Calculated properties

Crystal	Space group	System	Functional	Remark	Result	experiment
RbLiZn3O4	Cm	-	HSE06	-	computed smallest direct gap 3.393 eV	-
orthorhombic TiTaNi2Al4	Pmm2	uniaxial strain ∥ [001]: -3%	HSE06	-	volume 14.1 Å³/atom	-
Mg2CdZn2Te5	R3m	-	vdW-DF-cx	doubtful: it includes the strain energy of another functional's geometry	formation energy -0.54 eV/atom	-
hexagonal Ti2S	P63/mmc	-	RPA@r²SCAN	-	formation energy -1.12 eV/atom	-
MgCu2SiSe4	Pmn21	-1.2% uniaxial strain along [010]	r²SCAN+D3(BJ)-ATM	-	volume 21.6 Å³/atom	unstrained MgCu2SiSe4 (Pmn21): volume = 21.98 Å³/atom (293 K, diffraction)
hexagonal SnO	P63mc	-	r²SCAN+rVV10	-	volume 18.8 Å³/atom	SnO (P4/nmm): volume = 18.13 Å³/atom (296 K, diffraction)
monoclinic Cs5F4Cl	C2/m	+2.25% [100]/[010] shear strain	r2SCAN	-	static dielectric constant 10.1	-
tetragonal NbHfCN	I-4m2	-	r2SCAN	-	volume 11.5 Å³/atom	-